{"compound": "rhombohedral SrCo₃", "space_group": "R3̄m, No. 166", "method": "DFT (LDA)", "total magnetic moment per atom [μ_B/atom]": 0.96}
{"compound": "orthorhombic KLaHf₂O₆", "space_group": "Amm2, No. 38", "method": "DFT-PBEsol", "volume per atom [Å³/atom]": 13.6}
{"compound": "Co2Ag3Al3", "space_group": "P4/mmm", "system": "at 2.5 GPa", "method": "r²SCAN+rVV10", "density of states within about 0.2 eV of the Fermi energy [states/eV per atom]": 0.355, "DOS spin polarization near EF [%]": -16.63, "highest spin moment of any atom [Bohr magnetons]": 1.175}
{"compound": "orthorhombic Ti₃TaCo₄Si₄", "space_group": "Pmm2, No. 25", "method": "HISS", "density of states within about 0.4 eV of the Fermi energy [states/eV per atom]": 0.417}
{"compound": "tetragonal MgRu₂CoC", "space_group": "P4/mmm, No. 123", "method": "DFT-PBEsol", "C33 [GPa]": 412.1, "C44 [GPa]": 114.5, "Poisson's ratio νH in the Hill approximation": 0.261, "longitudinal sound velocity vl (polycrystalline) [km s⁻¹]": 7.115, "transverse sound velocity vt of the polycrystalline aggregate [km s⁻¹]": 4.047, "Debye temperature derived from elastic moduli [K]": 584.4}
{"compound": "rhombohedral Nb₂Co₃Mo", "space_group": "R3̄m, No. 166", "method": "DFT-HSE06", "density of states within about 0.2 eV of the Fermi energy [states/eV per atom]": 0.536}
{"compound": "rhombohedral Mg₂AuCu₃", "space_group": "R3̄m, No. 166", "method": "PET-OMat-S (machine-learned potential)", "lowest Γ-point phonon frequency excluding acoustic modes (imaginary reported as negative) [cm⁻¹]": 59.17}
{"compound": "hexagonal SnTe", "space_group": "P6₃/mmc, No. 194", "system": "started as wurtzite", "method": "SevenNet-l3i5 (machine-learned potential)", "volume per atom [Å³/atom]": 41.4, "measured": "SnTe (Fm-3m): volume = 31.45 Å³/atom (diffraction)"}